First-principles data

Formula, Symmetry, Method, Shear modulus μ [GPa], Young's modulus [GPa], experimental value
hexagonal Zr2WC3, "P6_3/mmc, No. 194", r2SCAN, 197, 479, -
tetragonal YCu4P2, "P4_2/mnm, No. 136", r2SCAN, 59, 155, -
tetragonal Ru2Ga2Al, "I4/mmm, No. 139", r2SCAN, 93, 239, -
Y5Ge4, Cmce, r2SCAN, 30, 80, -
tetragonal RbBa3Te3Br, "P4/mmm, No. 123", r2SCAN+rVV10, 15, 38, -
monoclinic Zr3N4, "C2/m, No. 12", r2SCAN, 115, 287, "Zr3N4 (Pnma): Young's modulus 171.5 GPa (film, mean of five paired hardness and modulus readings)"
cubic ScPtAs, "F-43m, No. 216", r2SCAN, 51, 134, -
SrCa2Ru2O7, Cmc21, r2SCAN+rVV10, 65, 174, -
cubic K8Hg3CdTe4, "Pm-3m, No. 221", r2SCAN+rVV10, 12, 30, -
rhombohedral BiSb3Te6, "R-3m, No. 166", r2SCAN+rVV10, 20, 49, "BiSb3Te6 (alloy, R-3m): shear modulus 20 GPa (ultrasonic pulse-echo); Bi0.5Sb1.5Te3 (alloy, R-3m): Young's modulus 44 GPa (polycrystal, zone melted, normal to growth direction, PEM)"
monoclinic Ag2CdGeS4, "Pc, No. 7", r2SCAN+rVV10, 14, 40, -
Zn2Al, P-3m1, PBEsol, 29, 78, -
rhombohedral Pt2Au3, "R-3m, No. 166", r2SCAN, 38, 106, -
2H-WS2, "P6_3/mmc, No. 194", r2SCAN, 32, 77, WS2 (P63/mmc): Young's modulus 302.4 GPa (monolayer)
MoO3·H2O, P-1, r2SCAN, 14, 37, -
orthorhombic CuBe2BS4, "Pmn2_1, No. 31", r2SCAN, 69, 171, -
MgZnGeSeBrCl3, P3m1, r2SCAN, 9, 24, -
Nb2MoBC2, Cmcm, r2SCAN, 206, 507, -
CsK3Mg4F12, Cmcm, r2SCAN+rVV10, 40, 101, -
trigonal RbKCu2Te2, "P-3m1, No. 164", r2SCAN, 21, 51, -
TiF4, P1, r2SCAN+U+rVV10, 15, 35, -
monoclinic VF4, "C2/c, No. 15", r2SCAN+U+rVV10, 14, 35, -
cubic HfOs, "Pm-3m, No. 221", r2SCAN, 131, 332, -
UPt2Si2, P4/nmm, r2SCAN, 57, 154, -